Computed values

Crystal	Symmetry	System	Method	Calculated band gap [eV]	measured
LaB₃O₆ (lanthanum metaborate)	R3	-	HSE06	7.22	-
VOCl₂ (vanadyl dichloride)	Imm2	-	r²SCAN	1.65	-
Ca₂Fe₂O₅ (dicalcium ferrite)	P4/mmm	-	r2SCAN+U	1.81	-
Ag₂MnSnS₄	Pmn2₁	-	r²SCAN	1.02	Ag2MnSnS4 (monoclinic): band gap 2.0 eV
SrO (strontia)	P6₃/mmc	-	HSE06	4.00	SrO (rocksalt, Fm-3m): band gap 6.1 eV (powder, O K-edge XES and XAS)
NaSbS₂ (sodium antimony disulfide)	Fdd2	-	HSE06+D3	1.51	NaSbS2 (C2/c): optical gap 1.73 eV (at room temperature, by diffuse reflectance, on a powder)
Li₄BaSrTe₄	P3̄m1	-	HSEsol	2.67	-
CdGaAlS₄	I4̄	-	r2SCANh	3.79	-
K₃Na(NO₃)₄	R3	-	r2SCANh	3.64	-
Sr₂Ge₃O₈	C2/m	-	HSE06	4.70	-
SiH₂Cl₂	Pbcn	-	HSE06	6.90	-
Na2SrAsH	P4/mbm	-	HSE06	1.05	-
Tl₂TeI₂Br₄	I4/m	-	HSEsol	2.29	-
beta-titanium(III) chloride	-	-	HSE06+D3	2.47	-
Lu2O2Se	P-3m1	-	HSE06	3.00	-
half-Heusler HfRhBi	-	-	HSE06	0.75	-
K₃Sc₄NbO₁₀	P1	-	r2SCAN+rVV10	4.04	-
Ca₂BCN	Cm	-	r2SCAN+rVV10	1.29	-
TeO₂ (tellurium dioxide)	P2₁/c	-	DD-r2SCANH with spin-orbit coupling	4.17	TeO2 (amorphous): optical gap 3.79 eV (bulk glass)
CrVTeBr₃	Ima2	-	r2SCAN+U+rVV10	0.00	-
FeCo3CuAl3	R-3m	-	r²SCAN	0.00	-
Na₂CO₂(C₂O₄)	P1̄	-	PBE0	6.20	-
MgBe₂H₆	I4̄2d	-	HSE06	5.73	-
Na₄Rh₈Sn₃	Pm3̄m	without spin polarization	r²SCAN	0.00	-